Compound	Symmetry	Case	experiment	Method	Calculated largest gap near EF [eV]	Calculated gap between the highest occupied and lowest unoccupied levels [eV]
monoclinic Ge5Si	P2_1, no. 4	-	-	HSE06	0.982	0.982
trigonal AlCu2GaO4	P-3m1, no. 164	-	CuAl0.5Ga0.5O2 (alloy, R-3m): band gap 2.84 eV (optical absorption)	HSE03	2.696	2.696
2H-CuInO2	P63/mmc	Pb substituting for In, 1 in 8	-	HSE06	0.654	0.000
cubic perovskite potassium zinc fluoride	-	-	-	HSE03	5.877	5.877